Computed values

KAg₃Se₂ [#227] by r2SCAN meta-GGA -> cell volume per atom 25.9 Å³ per atom [measured: KAg3Se2 (C2/m): volume = 23.98 Å³/atom (diffraction)]
ZnRh2O4 [Fd-3m] by r2SCAN meta-GGA -> rigidity modulus 63 GPa, Young's modulus 172 GPa
CsHf6Zr3N12 [P-31m] by r2SCAN meta-GGA -> magnetic moment per atom 0.00 μB per atom
CsSe₄S₅ [#2] by HSE06 hybrid DFT -> calculated energy gap 1.52 eV